Simulation summary

| Compound | Space group | Case | Method | Remark | Result | observed |
|---|---|---|---|---|---|---|
| GaTaCGe | P3m1 | - | GGA-PBEsol | doubtful | unit-cell parameter c 14.73 angstrom | - |
| R8 Ge | - | -1.5% (11-20) biaxial strain | GGA-PBEsol | - | unit-cell parameter c 5.772 angstrom; ρ 5.982 g/cc; avg. NN distance r<sub>NN</sub> 2.470 angstrom; minimum first-shell coordination distance d<sub>min</sub> of Ge 2.465 angstrom; distance from Ge to its farthest first-shell neighbor 2.526 angstrom; ε<sub>⊥</sub> (normal to the (11-20) plane) 0.948 % | unstrained Ge (Fd-3m): density 5.36 g/cm³ (298 K) |
| CsPbBr<sub>2</sub>I | P4/mmm | +0.8% (100) biaxial strain | GGA-PBEsol | - | unit-cell parameter c 6.333 angstrom; ρ 4.724 g/cc; avg. NN distance r<sub>NN</sub> 3.234 angstrom; minimum first-shell coordination distance d<sub>min</sub> of Pb 2.935 angstrom; distance from Pb to its farthest first-shell neighbor 3.167 angstrom; ε<sub>⊥</sub> (normal to the (100) plane) -0.199 % | - |
| BaPbSn<sub>2</sub>O<sub>6</sub> | P4/mmm | - | r²SCAN | doubtful | unit-cell parameter c 8.211 angstrom; mean distance between the tin site and the 6 closest atoms 2.054 angstrom | - |
| BN | P-6m2 | +1% uniaxial strain along [11-20] | rev-vdW-DF2 | - | unit-cell parameter c 6.478 angstrom; ρ 2.313 g/cc; avg. NN distance r<sub>NN</sub> 1.450 angstrom; minimum first-shell coordination distance d<sub>min</sub> of N 1.450 angstrom; distance from N to its farthest first-shell neighbor 1.458 angstrom; average transverse strain -0.114 % | unstrained BN (phase not stated): density 2.18 g/cm³ (polycrystal, pyrolytic BN, zero porosity); unstrained BN (α, hexagonal, P-6m2): a = 2.504, c = 6.661 Å |
| LiSbSe<sub>2</sub> | I4<sub>1</sub>/amd | +1.5% (100) biaxial strain | r²SCAN | - | unit-cell parameter c 11.64 angstrom; ρ 5.057 g/cc; avg. NN distance r<sub>NN</sub> 2.818 angstrom; minimum first-shell coordination distance d<sub>min</sub> of Se 2.817 angstrom; ε<sub>⊥</sub> (normal to the (100) plane) -0.400 % | - |
| Ca<sub>2</sub>WTeO<sub>8</sub> | I-4 | -2% (100) biaxial strain | r²SCAN | - | unit-cell parameter c 11.13 angstrom; ρ 5.613 g/cc; avg. NN distance r<sub>NN</sub> 1.913 angstrom; minimum first-shell coordination distance d<sub>min</sub> of O 1.793 angstrom; distance from O to its farthest first-shell neighbor 1.834 angstrom; ε<sub>⊥</sub> (normal to the (100) plane) 1.948 % | - |
| Ta<sub>3</sub>V<sub>7</sub>Ge<sub>6</sub> | P-62m | +3% (10-10) biaxial strain | GGA-PBEsol | - | unit-cell parameter c 5.075 angstrom; ρ 9.255 g/cc; avg. NN distance r<sub>NN</sub> 2.524 angstrom; minimum first-shell coordination distance d<sub>min</sub> of Ta 2.570 angstrom; distance from Ta to its farthest first-shell neighbor 3.321 angstrom; ε<sub>⊥</sub> (normal to the (10-10) plane) -1.841 % | - |
| TiSi3O8 | P3m1 | +3% biaxial strain in the (10-10) plane | r²SCAN | - | unit-cell parameter c 9.225 angstrom; ρ 1.884 g/cc; avg. NN distance r<sub>NN</sub> 1.637 angstrom; minimum first-shell coordination distance d<sub>min</sub> of Ti 1.771 angstrom; distance from Ti to its farthest first-shell neighbor 1.863 angstrom; ε<sub>⊥</sub> (normal to the (10-10) plane) -3.159 % | - |
| Cu<sub>3</sub>PTe<sub>4</sub> | I-42m | +2% (100) biaxial strain | r²SCAN | - | unit-cell parameter c 11.88 angstrom; ρ 5.844 g/cc; avg. NN distance r<sub>NN</sub> 2.555 angstrom; minimum first-shell coordination distance d<sub>min</sub> of Te 2.545 angstrom; distance from Te to its farthest first-shell neighbor 2.593 angstrom; ε<sub>⊥</sub> (normal to the (100) plane) -2.343 % | - |
| Fe<sub>2</sub>Co<sub>2</sub>Pd | I4mm | +1.5% (100) biaxial strain | LDA | - | unit-cell parameter c 15.79 angstrom; ρ 9.694 g/cc; avg. NN distance r<sub>NN</sub> 2.426 angstrom; minimum first-shell coordination distance d<sub>min</sub> of Co 2.349 angstrom; distance from Co to its farthest first-shell neighbor 2.805 angstrom; ε<sub>⊥</sub> (normal to the (100) plane) -1.470 % | - |
| 4H-ZnS | P6<sub>3</sub>mc | -0.8% (10-10) biaxial strain | GGA-PBEsol | - | unit-cell parameter c 12.29 angstrom; ρ 4.255 g/cc; avg. NN distance r<sub>NN</sub> 2.309 angstrom; minimum first-shell coordination distance d<sub>min</sub> of Zn 2.307 angstrom; distance from Zn to its farthest first-shell neighbor 2.315 angstrom; ε<sub>⊥</sub> (normal to the (10-10) plane) 0.692 % | unstrained ZnS (4H, P63mc): a = 3.81, c = 12.45 Å; unstrained ZnS (phase not stated): density 4.08 g/cm³ |
| SrPbTi<sub>2</sub>O<sub>6</sub> | I4mm | uniaxial strain ε = +0.75% along [100] | GGA-PBE | - | unit-cell parameter c 8.510 angstrom; ρ 6.229 g/cc; avg. NN distance r<sub>NN</sub> 2.019 angstrom; minimum first-shell coordination distance d<sub>min</sub> of O 1.784 angstrom; distance from O to its farthest first-shell neighbor 1.980 angstrom; average transverse strain -0.976 % | - |
| phenacite-type Ge<sub>3</sub>N<sub>4</sub> | - | uniaxial strain ε = +1% along [1-100] | GGA-PBEsol | - | unit-cell parameter c 3.079 angstrom; ρ 5.238 g/cc; avg. NN distance r<sub>NN</sub> 1.838 angstrom; minimum first-shell coordination distance d<sub>min</sub> of Ge 1.836 angstrom; distance from Ge to its farthest first-shell neighbor 1.854 angstrom; average transverse strain -0.303 % | unstrained Ge3N4 (rhombohedral, R-3): density 5.29 g/cm³ (X-ray); unstrained Ge3N4 (β, P63/m): a = 8.028, c = 3.077 Å |
| Mn<sub>2</sub>SSe | P3m1 | +0.8% (10-10) biaxial strain | GGA-PBEsol | not the ground state | unit-cell parameter c 6.589 angstrom; ρ 3.977 g/cc; avg. NN distance r<sub>NN</sub> 2.431 angstrom; minimum first-shell coordination distance d<sub>min</sub> of Mn 2.399 angstrom; distance from Mn to its farthest first-shell neighbor 2.548 angstrom; ε<sub>⊥</sub> (normal to the (10-10) plane) -0.935 % | - |
| delta-MgB<sub>2</sub>H<sub>8</sub> | - | +1% (100) biaxial strain | r²SCAN | - | unit-cell parameter c 5.638 angstrom; ρ 0.956 g/cc; avg. NN distance r<sub>NN</sub> 1.289 angstrom; minimum first-shell coordination distance d<sub>min</sub> of B 1.206 angstrom; distance from B to its farthest first-shell neighbor 1.222 angstrom; ε<sub>⊥</sub> (normal to the (100) plane) -1.083 % | unstrained MgB2H8 (P42nm): a = 5.44, c = 6.15 Å (synchrotron powder X-ray diffraction); unstrained MgB2H8 (δ, P42nm): density 0.987 g/cm³ |
| CaSnSe<sub>2</sub> | R-3m | +1.5% (11-20) biaxial strain | GGA-PBE | - | unit-cell parameter c 21.42 angstrom; ρ 4.664 g/cc; avg. NN distance r<sub>NN</sub> 3.015 angstrom; minimum first-shell coordination distance d<sub>min</sub> of Ca 2.998 angstrom; distance from Ca to its farthest first-shell neighbor 3.041 angstrom; ε<sub>⊥</sub> (normal to the (11-20) plane) -1.086 % | - |
| NaLa<sub>2</sub>FeO<sub>6</sub> | R-3 | +1% (11-20) biaxial strain | GGA-PBEsol | - | unit-cell parameter c 13.14 angstrom; ρ 6.138 g/cc; avg. NN distance r<sub>NN</sub> 1.987 angstrom; minimum first-shell coordination distance d<sub>min</sub> of Na 2.193 angstrom; distance from Na to its farthest first-shell neighbor 2.242 angstrom; ε<sub>⊥</sub> (normal to the (11-20) plane) -0.808 % | - |
| strontium hafnium niobium oxide (Sr2HfNbO6) | No. 87 | biaxially strained by -0.75% in the (100) plane | r²SCAN | - | unit-cell parameter c 8.136 angstrom; ρ 6.804 g/cc; avg. NN distance r<sub>NN</sub> 2.147 angstrom; minimum first-shell coordination distance d<sub>min</sub> of Hf 2.052 angstrom; distance from Hf to its farthest first-shell neighbor 2.066 angstrom; ε<sub>⊥</sub> (normal to the (100) plane) 0.635 % | - |
| Nb2CO | R-3m | -1% uniaxial strain along [1-100] | GGA-PBEsol | - | unit-cell parameter c 15.69 angstrom; ρ 7.941 g/cc; avg. NN distance r<sub>NN</sub> 2.180 angstrom; minimum first-shell coordination distance d<sub>min</sub> of Nb 2.126 angstrom; distance from Nb to its farthest first-shell neighbor 2.357 angstrom; average transverse strain 0.351 % | - |
| LiAuTaCl<sub>6</sub> | R3 | uniaxial strain ε = -1% along [1-100] | rev-vdW-DF2 | - | unit-cell parameter c 17.45 angstrom; ρ 4.797 g/cc; avg. NN distance r<sub>NN</sub> 2.424 angstrom; minimum first-shell coordination distance d<sub>min</sub> of Au 2.479 angstrom; distance from Au to its farthest first-shell neighbor 2.506 angstrom; average transverse strain 0.355 % | - |
| Pb<sub>2</sub>ZrTiO<sub>6</sub> | Pmm2 | - | GGA-PBE | doubtful | unit-cell parameter c 4.451 angstrom | - |
| LiAu<sub>2</sub>Sb<sub>2</sub> | I4/mmm | P = 0.5 GPa | GGA-PBE | doubtful | unit-cell parameter c 12.05 angstrom | - |
| cerium ruthenium silicide (CeRu2Si2) | No. 139 | uniaxially strained by -2% along [100] | GGA-PBEsol | - | unit-cell parameter c 9.636 angstrom; ρ 8.035 g/cc; avg. NN distance r<sub>NN</sub> 2.511 angstrom; minimum first-shell coordination distance d<sub>min</sub> of Si 2.357 angstrom; distance from Si to its farthest first-shell neighbor 2.517 angstrom; average transverse strain 0.724 % | unstrained CeRu2Si2 (ThCr2Si2 type, I4/mmm): a = 4.192, c = 9.78 Å |
| Ga<sub>2</sub>AlN<sub>3</sub> | P3m1 | +2.4% (10-10) biaxial strain | GGA-PBE | - | unit-cell parameter c 15.89 angstrom; ρ 4.899 g/cc; avg. NN distance r<sub>NN</sub> 1.952 angstrom; minimum first-shell coordination distance d<sub>min</sub> of Ga 1.963 angstrom; distance from Ga to its farthest first-shell neighbor 2.022 angstrom; ε<sub>⊥</sub> (normal to the (10-10) plane) -1.342 % | - |
| Mg<sub>4</sub>SiGe | P4/mmm | uniaxial strain ε = -1.5% along [100] | GGA-PBE | - | unit-cell parameter c 6.399 angstrom; ρ 2.548 g/cc; avg. NN distance r<sub>NN</sub> 2.744 angstrom; minimum first-shell coordination distance d<sub>min</sub> of Ge 2.750 angstrom; distance from Ge to its farthest first-shell neighbor 2.775 angstrom; average transverse strain 0.276 % | - |
| BiTaC<sub>2</sub> | R3m | - | PBE+D3(BJ) | doubtful | unit-cell parameter c 21.41 angstrom | - |
| VMoCl<sub>6</sub> | P-31m | +2% (10-10) biaxial strain | rVV10 | - | unit-cell parameter c 5.957 angstrom; ρ 3.069 g/cc; avg. NN distance r<sub>NN</sub> 2.419 angstrom; minimum first-shell coordination distance d<sub>min</sub> of V 2.414 angstrom; distance from V to its farthest first-shell neighbor 2.418 angstrom; ε<sub>⊥</sub> (normal to the (10-10) plane) -0.832 % | - |
| CdSnF<sub>6</sub> | R-3 | +4.5% (0001) biaxial strain | GGA-PBE | - | unit-cell parameter c 14.34 angstrom; ρ 3.982 g/cc; avg. NN distance r<sub>NN</sub> 2.032 angstrom; minimum first-shell coordination distance d<sub>min</sub> of Cd 2.257 angstrom; distance from Cd to its farthest first-shell neighbor 2.257 angstrom; ε<sub>⊥</sub> (normal to the (0001) plane) -2.816 % | unstrained CdSnF6 (R-3): a = 5.37, c = 14.47 Å (diffraction) |
| Hf<sub>2</sub>GeSiO<sub>8</sub> | I-4 | -1.2% (110) biaxial strain | GGA-PBEsol | - | unit-cell parameter c 10.28 angstrom; ρ 8.298 g/cc; avg. NN distance r<sub>NN</sub> 1.780 angstrom; minimum first-shell coordination distance d<sub>min</sub> of Ge 1.765 angstrom; distance from Ge to its farthest first-shell neighbor 1.769 angstrom; ε<sub>⊥</sub> (normal to the (110) plane) 1.050 % | - |
| LuGaO<sub>3</sub> | C2/m | - | GGA-PBE | doubtful | unit-cell parameter c 6.908 angstrom | - |
| In<sub>3</sub>GaO<sub>6</sub> | R3 | +1.2% (11-20) biaxial strain | GGA-PBEsol | - | unit-cell parameter c 14.39 angstrom; ρ 7.021 g/cc; avg. NN distance r<sub>NN</sub> 2.052 angstrom; minimum first-shell coordination distance d<sub>min</sub> of In 2.109 angstrom; distance from In to its farthest first-shell neighbor 2.304 angstrom; ε<sub>⊥</sub> (normal to the (11-20) plane) -1.082 % | - |